## hexagonal HfMoPb2S4 (hafnium molybdenum lead sulfide) (space group P-6m2), +1.5% [1-100] uniaxial strain
rev-vdW-DF2 results
theoretical energy gap: 0.00 eV

## LuNi2B2C (space group I4/mmm)
rev-vdW-DF2 results
theoretical energy gap: 0.00 eV
observed: band gap = 0 eV (a metal, no gap)

## Fe9CoPt2 (space group P2/m), +1.2% shear strain between [001] and [010]
PBEsol results
theoretical energy gap: 0.00 eV

## tetragonal TlRbPb2I6 (thallium rubidium lead iodide) (space group P4/mmm)
HSE06@PBE results
theoretical energy gap: 1.84 eV

## orthorhombic AuAg intermetallic (space group Pmmn)
PW91+SOC results
theoretical energy gap: 0.00 eV

## orthorhombic LuHf2Zr intermetallic (space group Pmm2)
PBE results
theoretical energy gap: 0.00 eV

## GeBrI, sheet, +1.5% biaxial strain in its plane
r2SCAN results
theoretical energy gap: 2.55 eV

## Ge2Y2Te5 (space group P-3m1), -1.5% biaxial strain in the (0001) plane
rVV10 results
theoretical energy gap: 1.02 eV

## zincblende zinc telluride
HSE06 results
theoretical energy gap: 1.99 eV
observed: band gap = 2.3 eV (300 K)

## orthorhombic BaSnZr2O6 (barium tin zirconium oxide) (space group Pmm2)
HSE06@PBE results
theoretical energy gap: 4.19 eV

## monoclinic CuLaSTe (space group P21/c), +0.75% (010) biaxial strain
HSEsol results
theoretical energy gap: 1.03 eV

## tetragonal Pb2ZrTiO6 (PZT 50/50) (space group P4mm)
B3LYP results
theoretical energy gap: 4.10 eV

## Mo4S3Se4Te (space group Cm), -0.8% uniaxial strain along [010]
r2SCAN+D3(BJ) results
theoretical energy gap: 0.73 eV

## cubic cesium tin bromide (space group Pm-3m), +0.5% (110) biaxial strain
PBEsol results
theoretical energy gap: 0.24 eV

## orthorhombic CSiSnTa (space group Pmm2)
PW91 results
theoretical energy gap: 0.00 eV

## YLuO3 (space group R3c), +1.5% uniaxial strain along [11-20], other dimensions held
PBE0 results
theoretical energy gap: 6.65 eV

## trigonal BiGe2ScSe5 (space group P3m1)
HSE06 results
theoretical energy gap: 0.00 eV

## CdMoO6Se, atomically thin sheet
PBEsol results
theoretical energy gap: 3.37 eV

## tetragonal NiCuAl2 intermetallic (space group P4/mmm), +1.5% (001) biaxial strain
PBEsol results
theoretical energy gap: 0.00 eV

## trigonal GaGe2SbTe5 (space group P3m1), -0.5% (0001) biaxial strain
rev-vdW-DF2 results
theoretical energy gap: 0.00 eV

## tetragonal HgPbSeTe (space group P4/mmm)
PBEsol results
theoretical energy gap: 0.00 eV

## monoclinic tungsten diphosphide, +2.4% [001] uniaxial strain
r2SCAN results
theoretical energy gap: 0.00 eV
observed: unstrained WP2 (Cmc21): band gap = 0 eV (a metal, no gap)

## Ruddlesden-Popper barium orthostannate (space group I4/mmm)
PBE0@PBE results
theoretical energy gap: 4.79 eV

## monoclinic Li2TaNbO6 (lithium tantalum niobium oxide) (space group C2), -0.75% (001) biaxial strain
HSE06@PBE results
theoretical energy gap: 5.63 eV

## monoclinic C3Si6Sn (space group Cm), at a pressure of 9 GPa
PBE results
theoretical energy gap: 0.00 eV

## HfSn3O8 (space group I-42m)
HSE06@PBE results
theoretical energy gap: 3.39 eV

## rhombohedral B2O7PbSc2 (space group R32), -1% [0001] uniaxial strain
WC results
theoretical energy gap: 4.06 eV

## CoCu5Sn6 (space group P-3m1), -1% uniaxial strain along [1-100]
PBE results
theoretical energy gap: 0.00 eV

## CaCdSn2O6 (space group R3)
WC results
theoretical energy gap: 1.67 eV

## FeSi-type manganese monosilicide, +3% [110] uniaxial strain
AM05 results
theoretical energy gap: 0.00 eV
observed: unstrained MnSi (P213): band gap = 0 eV (a metal, no gap)

## Al3P2As (space group Imm2), +1.6% biaxial strain in the (001) plane
GW (G0W0@PBE) results
theoretical energy gap: 2.03 eV

## rhombohedral Zn2InAl3O8 (zinc indium aluminum oxide) (space group R-3m)
HSE06@PBE results
theoretical energy gap: 4.53 eV